First-principles data

HfTa10O25 (space group P-4m2) was studied in DFT (r2SCAN) (remark: the magnetic order is undecided), where its largest local moment equals 0.07 μ_B, its magnetic polarization J equals 0.01 T, its magnitude of the spin polarization at the Fermi level equals 17 % and its energy of the lowest non-ferromagnetic order relative to the ferromagnetic state equals 0.0 meV per magnetic atom.

NiCr3H4 (space group P4/mmm, tetragonal) was studied in DFT (r2SCAN), where its largest local moment equals 2.38 μ_B, its magnetic polarization J equals 0.00 T, its magnitude of the spin polarization at the Fermi level equals 0.0 % and its energy of the lowest non-ferromagnetic order relative to the ferromagnetic state equals -108 meV per magnetic atom.

Within DFT (r2SCAN), Pd4YLu5 (space group P4/mmm, tetragonal) is found to have a largest local moment of 0.35 μ_B, a magnetic polarization J of 0.06 T, a magnitude of the spin polarization at the Fermi level of 16 % and an energy of the lowest non-ferromagnetic order relative to the ferromagnetic state of 12 meV per magnetic atom.

Within DFT (r2SCAN), HfTiNBr2 (space group P3m1) is found to have a largest local moment of 0.38 μ_B, a magnetic polarization J of 0.00 T, a magnitude of the spin polarization at the Fermi level of 0.0 % and an energy of the lowest non-ferromagnetic order relative to the ferromagnetic state of -6 meV per magnetic atom.

Within DFT (r2SCAN), In2Ti3Li (space group P2/m, monoclinic) is found to have a largest local moment of 0.93 μ_B, a magnetic polarization J of 0.00 T, a magnitude of the spin polarization at the Fermi level of 0.0 % and an energy of the lowest non-ferromagnetic order relative to the ferromagnetic state of -65 meV per magnetic atom.

Within r2SCAN+rVV10, Ga2RaH (space group P3m1, trigonal) is found to have a largest local moment of 0.16 μ_B, a magnetic polarization J of 0.00 T, a magnitude of the spin polarization at the Fermi level of 0.0 % and an energy of the lowest non-ferromagnetic order relative to the ferromagnetic state of -23 meV per magnetic atom.

1T-NbTe2 (space group P-3m1) was studied in r2SCAN+rVV10 (remark: the magnetic order is undecided), where its largest local moment equals 0.21 μ_B, its magnetic polarization J equals 0.00 T, its magnitude of the spin polarization at the Fermi level equals 0.0 % and its energy of the lowest non-ferromagnetic order relative to the ferromagnetic state equals -2 meV per magnetic atom.

Within DFT (r2SCAN), Co2CsP2 (space group I4/mmm, tetragonal) (remark: the magnetic order is undecided) is found to have a largest local moment of 0.30 μ_B, a magnetic polarization J of 0.00 T, a magnitude of the spin polarization at the Fermi level of 0.0 % and an energy of the lowest non-ferromagnetic order relative to the ferromagnetic state of -1 meV per magnetic atom.

Within r2SCAN+rVV10, MnGe3Te4 (space group Pm) is found to have a largest local moment of 4.41 μ_B, a magnetic polarization J of 0.00 T and an energy of the lowest non-ferromagnetic order relative to the ferromagnetic state of -42 meV per magnetic atom.

Within DFT (r2SCAN), CdMgSr (space group P-62m, hexagonal) (remark: the magnetic order is undecided) is found to have a largest local moment of 0.03 μ_B, a magnetic polarization J of 0.02 T and a magnitude of the spin polarization at the Fermi level of 8 %.

Within DFT (r2SCAN), Li2OsP2 (space group P4/mbm) (remark: the magnetic order is undecided) is found to have a largest local moment of 0.17 μ_B, a magnetic polarization J of 0.04 T, a magnitude of the spin polarization at the Fermi level of 0.0 % and an energy of the lowest non-ferromagnetic order relative to the ferromagnetic state of 8 meV per magnetic atom.

Within DFT (r2SCAN), Al3Cr8B6 (space group Cmmm, orthorhombic) (remark: the magnetic order is undecided) is found to have a largest local moment of 3.18 μ_B, a magnetic polarization J of 0.06 T, a magnitude of the spin polarization at the Fermi level of 5 % and an energy of the lowest non-ferromagnetic order relative to the ferromagnetic state of -77 meV per magnetic atom.

Cr2Se2IBr (space group Pmmm, orthorhombic) was studied in r2SCAN+rVV10, where its largest local moment equals 2.95 μ_B, its magnetic polarization J equals 0.47 T and its energy of the lowest non-ferromagnetic order relative to the ferromagnetic state equals 1.1 meV per magnetic atom.

YMn2H6 (space group F-43m) was studied in DFT (r2SCAN), where its largest local moment equals 4.17 μ_B, its magnetic polarization J equals 0.00 T and its energy of the lowest non-ferromagnetic order relative to the ferromagnetic state equals -26 meV per magnetic atom.

Within DFT (r2SCAN), AlB2-type chromium diboride is found to have a largest local moment of 1.91 μ_B, a magnetic polarization J of 0.00 T, a magnitude of the spin polarization at the Fermi level of 0.0 % and an energy of the lowest non-ferromagnetic order relative to the ferromagnetic state of -28 meV per magnetic atom. Experiment gives it an ordered moment of 0.5 μB (hexagonal C32 (AlB2-type), single crystal, for Cr, neutron scattering).

Zn2ThLa (space group P4/mmm, tetragonal) was studied in DFT (r2SCAN) (remark: the magnetic order is undecided), where its largest local moment equals 0.07 μ_B, its magnetic polarization J equals 0.02 T, its magnitude of the spin polarization at the Fermi level equals 0.0 % and its energy of the lowest non-ferromagnetic order relative to the ferromagnetic state equals 1.2 meV per magnetic atom.

Zr3Ti3RuBi2 (space group P-62m) was studied in DFT (r2SCAN), where its largest local moment equals 0.78 μ_B, its magnetic polarization J equals 0.00 T, its magnitude of the spin polarization at the Fermi level equals 0.0 % and its energy of the lowest non-ferromagnetic order relative to the ferromagnetic state equals -9 meV per magnetic atom.

Within DFT (r2SCAN), FeKSe2 (space group C2/c, monoclinic) is found to have a largest local moment of 3.33 μ_B, a magnetic polarization J of 0.00 T and an energy of the lowest non-ferromagnetic order relative to the ferromagnetic state of -511 meV per magnetic atom. Experimentally, it has an ordered moment of 3 μB (for Fe, give or take 0.2).

Be14UC8 (space group P-3m1, trigonal) was studied in DFT (r2SCAN) (remark: the magnetic order is undecided), where its largest local moment equals 0.07 μ_B, its magnetic polarization J equals 0.01 T, its magnitude of the spin polarization at the Fermi level equals 33 % and its energy of the lowest non-ferromagnetic order relative to the ferromagnetic state equals 1 meV per magnetic atom.

Within DFT (r2SCAN), MnCuAs2 (space group P-3m1) is found to have a largest local moment of 3.34 μ_B, a magnetic polarization J of 0.00 T, a magnitude of the spin polarization at the Fermi level of 0.0 % and an energy of the lowest non-ferromagnetic order relative to the ferromagnetic state of -21 meV per magnetic atom.

FeSe (space group P4/nmm) was studied in DFT (r2SCAN), where its largest local moment equals 3.07 μ_B, its magnetic polarization J equals 0.00 T and its energy of the lowest non-ferromagnetic order relative to the ferromagnetic state equals -336 meV per magnetic atom.

CuYbSi (space group P63/mmc, hexagonal) was studied in DFT (r2SCAN) (remark: the magnetic order is undecided), where its largest local moment equals 0.38 μ_B, its magnetic polarization J equals 0.00 T, its magnitude of the spin polarization at the Fermi level equals 0.0 % and its energy of the lowest non-ferromagnetic order relative to the ferromagnetic state equals -2 meV per magnetic atom.

CoSc2LiC4 (space group Immm, orthorhombic) was studied in DFT (r2SCAN) (remark: the magnetic order is undecided), where its largest local moment equals 0.54 μ_B, its magnetic polarization J equals 0.00 T, its magnitude of the spin polarization at the Fermi level equals 0.0 % and its energy of the lowest non-ferromagnetic order relative to the ferromagnetic state equals -4 meV per magnetic atom.

MgLa3Sb2 (space group P-4m2, tetragonal) was studied in DFT (r2SCAN), where its largest local moment equals 0.28 μ_B, its magnetic polarization J equals 0.10 T and its magnitude of the spin polarization at the Fermi level equals 22 %.

Co2SmO2 (space group C2/m, monoclinic) was studied in DFT (r2SCAN) (remark: 4f moments left out), where its largest local moment equals 2.16 μ_B and its magnitude of the spin polarization at the Fermi level equals 50 %.

Within DFT (PBE), antiperovskite SnFe3N is found to have a largest local moment of 1.64 μ_B, a magnetic polarization J of 1.02 T, a magnitude of the spin polarization at the Fermi level of 60 % and an energy of the lowest non-ferromagnetic order relative to the ferromagnetic state of 2 meV per magnetic atom.

Rb2Ba4O (space group C222) was studied in r2SCAN+rVV10, where its largest local moment equals 0.02 μ_B, its magnetic polarization J equals 0.02 T and its magnitude of the spin polarization at the Fermi level equals 7 %.

Within DFT (r2SCAN), chromium monosulfide (CrS) (space group P42/mmc, tetragonal) is found to have a largest local moment of 3.31 μ_B, a magnetic polarization J of 0.00 T and an energy of the lowest non-ferromagnetic order relative to the ferromagnetic state of -28 meV per magnetic atom. Experiment gives CrS (monoclinic, C2/c) an ordered moment of 3.4 μB (for Cr, neutron diffraction).

MnLi4OF4 (space group I4/mmm, tetragonal) was studied in r2SCAN+U, where its largest local moment equals 4.12 μ_B, its magnetic polarization J equals 0.00 T and its energy of the lowest non-ferromagnetic order relative to the ferromagnetic state equals -64 meV per magnetic atom.

Within r2SCAN+rVV10, CsCrSnSe4 (space group Pm) is found to have a largest local moment of 2.91 μ_B, a magnetic polarization J of 0.00 T and an energy of the lowest non-ferromagnetic order relative to the ferromagnetic state of -22 meV per magnetic atom.

MnO(OH) (space group Pmn21) was studied in r2SCAN+rVV10, where its largest local moment equals 3.21 μ_B, its magnetic polarization J equals 0.00 T and its energy of the lowest non-ferromagnetic order relative to the ferromagnetic state equals -65.7 meV per magnetic atom.

CoCu7Be8 (space group Pm-3m) was studied in DFT (r2SCAN), where its largest local moment equals 1.26 μ_B, its magnetic polarization J equals 0.09 T, its magnitude of the spin polarization at the Fermi level equals 2 % and its energy of the lowest non-ferromagnetic order relative to the ferromagnetic state equals 42 meV per magnetic atom.